Computed values

Gd₂CoZnAs₂O₂ [P4̄m2] was studied in DFT (r2SCAN), where its volume equals 17 Å³ per atom.
Within DFT (r2SCAN), CaLaRh₄ [F4̄3m] is found to have a volume of 18 Å³ per atom.
Ca₄Mn₄O₁₁ [P2₁] was studied in r2SCAN+U, where its volume equals 11 Å³ per atom.
Mg₂Co₂In [Immm] was studied in DFT (r2SCAN), where its volume equals 17 Å³ per atom.
Within DFT (r2SCAN), ZrZn₂Al₅ [I4/mmm] is found to have a volume of 16 Å³ per atom.
elpasolite Cs₂KLuF₆ was studied in DFT (r2SCAN), where its volume equals 21 Å³ per atom.
Y₃Rh₂ [R3̄] was studied in DFT (r2SCAN), where its volume equals 23 Å³ per atom.
NdZnSn [P6₃/mmc] was studied in DFT (r2SCAN), where its volume equals 25 Å³ per atom.
Within r2SCAN+rVV10, GeO2N [P2/m] is found to have a volume of 13 Å³ per atom.
Within DFT (r2SCAN), Mn₅As [Cmmm] is found to have a volume of 14 Å³ per atom.
La₂Rh₄Ge₃As [P4̄m2] was studied in DFT (r2SCAN), where its volume equals 19 Å³ per atom.
Within r2SCAN+rVV10, RbCdIn₂Cl₅ [I4/mcm] is found to have a volume of 28 Å³ per atom.
Within r2SCAN+rVV10, C₁₂H₁₁BrO₄ [P1̄] is found to have a volume of 10 Å³ per atom.
Within DFT (r2SCAN), Ni₂PdGe₄ [R3̄m] is found to have a volume of 15 Å³ per atom.
Cu₄InGe [F4̄3m] was studied in DFT (r2SCAN), where its volume equals 14 Å³ per atom.
KAcCoO₄ [P2₁/m] was studied in r2SCAN+U, where its volume equals 20 Å³ per atom.
Hf5Ru4Ag [P4/mmm] was studied in DFT (r2SCAN), where its volume equals 17 Å³ per atom.
Within r2SCAN+U, Mo₆O₁₁ [P1̄] is found to have a volume of 12 Å³ per atom.
Na3TlPa2Te6 [C2/m] was studied in r2SCAN+rVV10, where its volume equals 33 Å³ per atom.
Within r2SCAN+rVV10, Tl₅Al₃Se₈ [P4̄2m] is found to have a volume of 27 Å³ per atom.
Within DFT (r2SCAN), FeNi [Pmmn] is found to have a volume of 11 Å³ per atom. In the lab, FeNi (P4/mmm) shows a volume of 11.49 Å³/atom (diffraction).
K₃Sc₃UTe₈ [R3̄m] was studied in r2SCAN+rVV10, where its volume equals 34 Å³ per atom.
Within DFT (r2SCAN), V₅MoAl₂ [I4/mmm] is found to have a volume of 14 Å³ per atom.
Within r2SCAN+rVV10, C₁₇H₁₃ClO₆ [P1̄] is found to have a volume of 9 Å³ per atom.
CeZn2Al2 [I4/mmm] was studied in DFT (r2SCAN), where its volume equals 19 Å³ per atom.
Within r2SCAN+rVV10, La₆Sn₂BiTe₃ [C2/m] is found to have a volume of 35 Å³ per atom.
MnPd₃O₈ [R3̄m] was studied in DFT (r2SCAN), where its volume equals 12 Å³ per atom.
Within DFT (r2SCAN), Cr₃Fe₃SiAs₂ [P6̄2m] is found to have a volume of 13 Å³ per atom.
NaTi₂(P₂O₇)₂ [P1] was studied in r2SCAN+U, where its volume equals 13 Å³ per atom.
Within DFT (r2SCAN), LaCoNb₂N₄ [Cmcm] is found to have a volume of 12 Å³ per atom.
YRhPdAu [Pmmm] was studied in DFT (r2SCAN), where its volume equals 17 Å³ per atom.
Within DFT (r2SCAN), Mg₂Ni₄ZnGe₃ [P4̄m2] is found to have a volume of 15 Å³ per atom.